Computed values

When MgZnSe2 (space group P3m1) (-1% uniaxial strain along [0001]) is calculated with B1WC, the calculated Eg (direct) is 2.632 eV.

We ran r2SCAN meta-GGA on ordered Cs0.5Rb0.5Mg0.25Cd0.75P (space group Fmm2, #42) and found that its formation enthalpy is -0.5 eV/atom.

When double perovskite AlH6LiNa2 is calculated with SevenNet-l3i5 (machine-learned potential), the formation enthalpy is -0.2 eV/atom.

We ran rVV10 on H4InS4Tl3 (space group P1, #1) and found that its formation enthalpy is -0.2 eV/atom.

When Br5Fr2MoO (space group I4mm, #107) is calculated with TPSS, the calculated VBM–CBM gap is 0.9 eV.

When CdCuOS (space group P4/nmm, #129) is calculated with MACE-MPA-0 (machine-learned potential), the cell volume per atom is 17 Å³ per atom.

We ran PET-OMat-S+D3(BJ) (machine-learned potential) on ordered SrSe0.8Te0.2 (space group I4/m, #87) and found that its incompressibility is 41 GPa.

When CuGeS4Tl (space group I-4, #82) is calculated with PET-OMat-S (machine-learned potential), the cell volume per atom is 24 Å³ per atom.

We ran DFT (PBEsol) on ordered Mg0.4Zn0.6S0.8Te0.2 (space group R3m, #160) (remark: without LO-TO splitting) and found that its highest phonon wavenumber at q = 0 (without LO–TO splitting) is 386 1/cm.

When Ga2AlN2P (space group P3m1) (+1% biaxial strain in the (11-20) plane) is calculated with PET-OMAD-S (machine-learned potential), the E(ε) − E(0) is 2.125 meV atom⁻¹ and the mean in-plane stress (negative in compression) is 2.502 GPa.

We ran LDA+U on Cu2GaO4Sc (space group P-6m2, #187) (2/2 SL) and found that its calculated VBM–CBM gap is 1.2 eV.

We ran r2SCAN meta-GGA on CrRh4CuGa2 (space group P4/mmm) (at 7.5 GPa) and found that its cell volume per atom is 13 Å³ per atom.

We ran r2SCAN meta-GGA on HRbS (space group P21/m, #11) (-0.75% (010) biaxial strain) and found that its low-frequency dielectric constant is 6.

When AlBaGa2Si (space group I4mm, #107) is calculated with r2SCAN meta-GGA, the formation enthalpy is -0.4 eV/atom.

We ran MACE-MPA-0+D3(BJ) (machine-learned potential) on Ca4ZnO5 (space group I4) (+3.6% shear strain between [001] and [110]) and found that its frequency of the lowest Γ-point optical mode (negative values denote imaginary frequencies) is 115.0 1/cm.

When Cd3SeTe5Zn3 (space group P3m1, #156) (under 0.5 GPa) is calculated with r2SCAN meta-GGA, the frequency of the lowest Γ-point optical mode (negative values denote imaginary frequencies) is 19.89 1/cm.

We ran MACE-MPA-0 (machine-learned potential) on Cu2LaLuO2Se2 (space group P4mm, #99) (+1% (100) biaxial strain) and found that its cell volume per atom is 18 Å³ per atom.

We ran DFT (PBEsol) on Ag2AuSrY2 (space group I4mm, #107) and found that its average DOS within approximately ±0.4 eV of the Fermi level is 0.689 states/eV per atom, its G_VRH is 27.98 GPa, its Young's modulus (Voigt–Reuss–Hill average) is 73.04 GPa, its C11 is 106.7 GPa, its C12 is 35.95 GPa and its C13 is 44.56 GPa.

Experiment gives MgO3Zn2 (alloy, P63mc) a band gap of 3.99 eV (film, optical transmission). When MgO3Zn2 (space group P3m1, #156) (+2% (0001) biaxial strain) is calculated with optB88-vdW, the calculated VBM–CBM gap is 1.4 eV.

Experiment gives BeH2 (amorphous) a density of 0.65 g/cm³ (298 K). When BeH2 (space group I-42d, #122) is calculated with HSE06 hybrid DFT, the a-axis length is 4.010 Å, the lattice constant c is 6.047 Å, the mass density is 0.753 g cm⁻³, the average nearest-neighbor distance is 1.425 Å and the average distance between H and its 2 nearest neighbours is 1.425 Å.

We ran PET-OMat-S (machine-learned potential) on CuInSe4Sn (space group I-4, #82) (remark: without LO-TO splitting) and found that its highest phonon wavenumber at q = 0 (without LO–TO splitting) is 214 1/cm.

We ran r2SCAN meta-GGA on InPd3 (space group Pm-3m, #221) (uniaxial [110] strain of -0.8%) and found that its average DOS within approximately ±0.2 eV of the Fermi level is 0.728 states/eV per atom, its average Fermi velocity is 3.870 10⁵ m/s, its E(ε) − E(0) is 0.328 meV atom⁻¹ and its uniaxial stress σ (positive in tension) is -0.919 GPa.

As measured, unstrained CdTe (F-43m) has a thermal conductivity of 0.06 W/(cm K), or 6 W/(m K) (298 K, approximate value), a thermal conductivity of 7.5 W/(m K) (300 K) and a thermal conductivity of 6.3 W/(m K). When CdTe (uniaxial [001] strain of +3%) is calculated with r2SCAN meta-GGA, the frequency of the lowest Γ-point optical mode (negative values denote imaginary frequencies) is 134.2 1/cm, the average κL at 300 K is 6.719 W m⁻¹ K⁻¹, the lattice contribution to the thermal conductivity normal to the c axis at 300 K is 6.591 W m⁻¹ K⁻¹, the lattice thermal conductivity κL along c at 300 K is 6.976 W m⁻¹ K⁻¹ and the κl,avg (300 K, no isotope scattering) is 6.867 W m⁻¹ K⁻¹.

We ran DFT (PBEsol) on Cs2O5S2 (space group P1, #1) (remark: doubtful) and found that its hole eff. mass (directional harmonic avg.) is 7.922 m_e.